Calculations on Ge1 Si3 (space group Cm) with DFT-LDA yield a calculated minimum direct band gap of 0.608 eV. Calculations on plumbous bromide (space group Cmce) with DFT-LDA yield a calculated minimum direct band gap of 2.298 eV. When PbBr2 (Pnma) is measured, the band gap is 4.1 eV (8 K, two-photon excitation spectroscopy). With MACE-MPA-0 (machine-learned potential), we obtain for rutile germanium(IV) oxide (space group P42/mnm) (under biaxial strain of +1.6% in the (001) plane) a ΔE vs. the undeformed cell of 4.640 meV per atom and an average in-plane stress (tensile positive) of 4.549 GPa. Calculations on zinc-blende GaP (space group F-43m) with r²SCAN yield a modulus of rigidity (Hill average) of 56.06 GPa, a Young's modulus (Voigt–Reuss–Hill average) of 139.4 GPa, an elastic stiffness constant C11 of 143.2 GPa, an elastic stiffness constant C12 of 64.16 GPa and an elastic stiffness constant C44 of 70.89 GPa. As measured, it has a shear modulus of 56.5 GPa, a Young's modulus of 142 GPa, a C11 of 140.5 GPa (zinc blende, 300 K), a C12 of 62 GPa and a C44 of 70 GPa. With GGA-PBE, we obtain for Al1 Ga3 O6 (space group Cm) a directionally averaged hole effective mass (harmonic mean) of 4.032 m_e. Calculations on Co1 Cu1 (space group P-6m2) with MACE-MPA-0 (machine-learned potential) yield a volume per atom of 11.4 Å³/atom. Calculations on LaYTa2O8 (space group P2) with MACE-MPA-0 (machine-learned potential) yield a lowest optical phonon frequency at Γ (imaginary shown as negative) of 86.73 cm^-1. With GGA-PBE, we obtain for LiNi6In3Sb3 (space group P-6m2) a density of electronic states g(E) within roughly 0.4 eV on either side of the Fermi level of 0.497 states/eV per atom. With rigid-ion Morse (force field), we obtain for Ti3SiO8 (space group C2/m) (+2% biaxial strain in the (001) plane, other dimensions held) a ΔE vs. the undeformed cell of 13.86 meV per atom and an average in-plane stress (tensile positive) of 10.73 GPa. With r²SCAN, we obtain for Ca1 Se4 Sr3 (space group Cmmm) a calculated minimum direct band gap of 2.632 eV. With GW (G0W0@PBE), we obtain for Y2GaAlN4 (space group P2/m) (on the lattice of Y2ScAlN4) a calculated minimum direct band gap of 1.831 eV. Calculations on Ge1 O2 Sn1 (space group P4/nmm) with HSE06@PBE yield a calculated minimum direct band gap of 2.668 eV. Calculations on C1 N1 Zr2 (space group P-3m1) with DFT-LDA (remark: doubtful: it includes the strain energy of another functional's geometry) yield an E_f of -1.60 eV/atom. With r²SCAN, we obtain for Ag1 Cu1 Sn2 (space group P3m1) a density of electronic states g(E) within roughly 0.2 eV on either side of the Fermi level of 0.415 states/eV per atom. Calculations on SnMoS4 (space group P3m1) with SCAN yield a density of electronic states g(E) within roughly 0.2 eV on either side of the Fermi level of 0.223 states/eV per atom. With r²SCAN, we obtain for Hf1 O8 Zr3 (space group P-4m2) ([110] axis strained by +2.4%, remaining dimensions unchanged) an average nearest-neighbor distance of 2.080 Å, a shortest bond length from Zr to its first coordination sphere of 2.083 Å and a distance from Zr to its farthest first-shell neighbor of 2.083 Å.